DFT results

Sc₃NiGe₂ [Pnma] by r2SCAN → volume per atom 18.6 Å3/atom
CsAg₃Se₂(310) surface [C2/m] by r2SCAN → E_surf 0.30 J/m2
GdYAl [Pnma] by r2SCAN → K_0 54 GPa
gallium germanium telluride (GaGeTe) [R3̄m] by vdW-DF-cx → volume per atom 27.6 Å3/atom
magnesium hexafluorostannate (MgSnF₆) [R3̄] by r2SCAN → shear modulus 31 GPa, elastic modulus (E) 63 GPa
beta-tricalcium dinitride by diffusion Monte Carlo on cohesion (with LDA's fixed nodes, against r2SCAN+rVV10) → cohesive energy correction ΔE_coh from diffusion quantum Monte Carlo -0.33 eV/atom
thortveitite-type indium pyrosilicate(201̄) surface by r2SCAN+rVV10 → E_surf 1.41 J/m2
CaMgGeO₄ olivine by r2SCAN → ΔH_f -2.69 eV/atom
CoV₂F₉ [P3̄m1] by r2SCAN → computed bandgap 0.00 eV
Sc₂Fe₃Ir [P6₃/mmc] by r2SCAN → ΔH_f -0.44 eV/atom
Tb₃Ni₆Sn₅ [Immm] by r2SCAN → theoretical density 9.27 g cm⁻³, ΔE vs. competing phases 12 meV atom⁻¹, density of states at the Fermi energy 0.82 per eV per atom
Fe₄CoAl₅ [P4/mmm] by r2SCAN → volume per atom 12.5 Å3/atom
La2ZnPdO6 [P21/c] by the RPA on the bulk modulus (on r2SCAN's orbitals) → bulk modulus in the random-phase approximation 156.7 GPa
CsHg₈ [I4/mmm] by r2SCAN → volume per atom 31.9 Å3/atom
Hf₅Te₄ [I4/m] by vdW-DF-cx → computed bandgap 0.00 eV
MgGa [I4₁/a] by r2SCAN → exothermicity of the N₂ uptake reaction 3.87 eV per molecule, first-step N₂ uptake by mass 5.0 %
CaRu₃O₁₂ [Cc] by r2SCAN → net magnetization 0.12 μ_B/atom
SrCuSn₂ [Cmcm] by r2SCAN → theoretical density 6.33 g cm⁻³, ΔE vs. competing phases -7 meV atom⁻¹, cohesive energy of the solid 3.52 eV/atom, density of states at the Fermi energy 0.32 per eV per atom
Al₂GeSe [I4̄2d] by AFQMC on cohesion (against r2SCAN) → AFQMC correction to the cohesive energy 0.07 eV/atom
RbNaO [P4/nmm] by HSE06 → computed minimum direct band gap 3.80 eV, computed energy gap including spin-orbit interaction 3.66 eV
Sr2ZnN2 [I4/mmm] by HSE06 under pressure (with r2SCAN's cells and pressures) → derivative of the minimum direct HSE06 bandgap with respect to ln V -1.53 eV
LiPN2 [I-42d] by r2SCANh → volume per atom 9.2 Å3/atom; vs measured: volume 9.31 Å³/atom (diffraction)
Na₃GdCl₆ [R3̄] by HSE06 → computed bandgap 6.52 eV
NiAlSi₂ [Cmce], spin-restricted by r2SCAN → theoretical density 4.33 g cm⁻³, cohesive energy of the solid 4.58 eV/atom, density of states at the Fermi energy 0.303 per eV per atom